DFT results

WC predicts that AuBa2As in Fm-3m has a wavenumber of the lowest-lying optical phonon at the Brillouin zone centre (negative if imaginary) of 66.90 1/cm.
DFT-HSE06 gives V2MoCu in Fm-3m (remark: doubtful) a mean Fermi speed of 2.795 10⁵ m/s.
DFT-r2SCAN predicts that SnCaO3 in C2/m has a computed minimum direct band gap of 2.993 eV.
PET-OMat-S (machine-learned potential) gives Fe3PdB2 in Fmm2 a maximum phonon frequency at Γ (simulation cell) of 493.0 1/cm.
Experimentally, unstrained Cu2GeSe3 (Cc) has a volume of 21.48 Å³/atom (293 K, diffraction). DFT-HSE06 gives orthorhombic Cu2GeSe3 ((010) biaxial strain, ε = -0.5%) an average volume per atom of 21.7 Å^3/atom.
r2SCAN+D4 predicts that SrBaO4 in Cmmm has an average volume per atom of 15.2 Å^3/atom.
DFT-r2SCAN predicts that LaZnGa in Ima2 has an electron-phonon coupling constant λ of 0.318 and an electronic MFP λ_e (T = 300 K) of 6.768 nm.
DFT-PBEsol gives Al2CuAg in Cmme a wavenumber of the lowest-lying optical phonon at the Brillouin zone centre (negative if imaginary) of 71.37 1/cm, an electron-phonon coupling constant λ of 0.351 and an electronic MFP λ_e (T = 300 K) of 11.70 nm.
GW (G0W0@r2SCAN) gives Al5P2Sb3 in C2 a computed band-gap energy of 1.92 eV.
vdW-DF2 predicts that Ta2Pd3 in Fmmm has an electronic DOS in a window of about ±0.4 eV centered on the Fermi energy of 0.772 states/eV per atom.
r2SCANh predicts that Mg4K2Cs2SbP3 in I4mm (cell parameters taken from Cs2K2Mg4SbAs3) has a computed band-gap energy of 1.97 eV.
DFT-PBEsol predicts that W2TiCN2 in Amm2 has a formation energy of -0.66 eV atom⁻¹.